Q: What does M08-HX give for calcium arsenide (space group P-3m1)?
A: The theoretical bandgap is 3.3 eV.

Q: What does TASK give for ordered Ge0.625Si0.375 (space group Amm2)?
A: The theoretical bandgap is 0.8 eV.

Q: What does B1WC give for magnesium boron nitride (space group P4/mmm)?
A: The theoretical bandgap is 1.3 eV.

Task: estimate the PBEsol result for barium zirconium sulfide (space group R-3c).
Answer: theoretical bandgap 0.8 eV
As measured, BaZrS3 (Pnma) has a band gap of 1.78 eV (powder, diffuse reflectance).

Task: estimate the HSE12s result for the Ca-Mg-Sc-Ag compound CaMgScAg3 (space group I4/mmm).
Answer: theoretical bandgap 0.0 eV

Q: What does PBE0 give for CdInGaTe2S2 (space group P1) (on the lattice of ZnInGaTe2S2)?
A: The theoretical bandgap is 2.5 eV.

Q: What does HSE06+D3(BJ) give for CdGeSeTe (space group P3m1)?
A: The theoretical bandgap is 0.0 eV.

Task: estimate the LDA result for Cd2SbAsBr2 (space group Pm).
Answer: theoretical bandgap 0.3 eV

Q: What does DD-RSH-CAM give for Rb2BaSn2Te4 (rubidium barium tin telluride) (space group C2/m)?
A: The theoretical bandgap is 1.2 eV.

Q: What does r2SCAN give for Ti2W3 (space group R-3m) (+3% biaxial strain in the (0001) plane, other dimensions held)?
A: The theoretical bandgap is 0.0 eV.

Q: What does r2SCAN+D3(BJ) give for Ca3Zn3S5Se (space group P3m1)?
A: The theoretical bandgap is 2.2 eV.

Q: What does HSE06 give for the Mg-Hf-Cu-Zn compound MgHfCu4Zn2 (space group P4/mmm)?
A: The theoretical bandgap is 0.0 eV.

Q: What does LDA give for B2 nickel monoaluminide ([110]–[001] shear strain: +4.5%)?
A: The theoretical bandgap is 0.0 eV.
Experiment gives unstrained NiAl (CsCl structure, Pm-3m) a band gap of 0 eV (metallic, no gap).

Q: What does GW (G0W0@PBE) give for copper tantalum selenide (space group P-43m) (fixed Cu3AsSe4 cell)?
A: The theoretical bandgap is 0.8 eV.
Measurements on unstrained Cu3TaSe4 (P-43m) find a band gap of 2.36 eV (powder, optical measurement).

Task: estimate the HSE06 result for BaAl2Te4 (barium aluminum telluride) (space group I422).
Answer: theoretical bandgap 2.3 eV

Q: What does HSE06 give for strontium orthogermanate (space group Ama2)?
A: The theoretical bandgap is 5.0 eV.

Task: estimate the LDA result for Pb5CdSe6 (lead cadmium selenide) (space group C2/m).
Answer: theoretical bandgap 0.6 eV

Task: estimate the DD-RSH-CAM result for tetraiodosilane (space group I-42m).
Answer: theoretical bandgap 4.9 eV

Task: estimate the GW (G0W0@HSE06) result for K2TlInO4 (space group P2/m).
Answer: theoretical bandgap 3.1 eV

Task: estimate the PBEsol result for the Zr-Ti-Ta-Mo compound ZrTiTa2Mo6 (space group Amm2) ((001) plane strained biaxially by -1%).
Answer: theoretical bandgap 0.0 eV

Q: What does HSE06 give for CuBO2 (space group C2/m)?
A: The theoretical bandgap is 3.7 eV.

Q: What does HSE06 give for rubidium hexafluorotantalate (space group Fm-3m) (ε = +2% along [001], all other strain components zero)?
A: The theoretical bandgap is 8.8 eV.

Task: estimate the PBE0 result for YSc2InN4 (yttrium scandium indium nitride) (space group P4mm).
Answer: theoretical bandgap 2.2 eV

Task: estimate the HSE06 result for Zn4SSeTe2 (space group P3m1).
Answer: theoretical bandgap 1.4 eV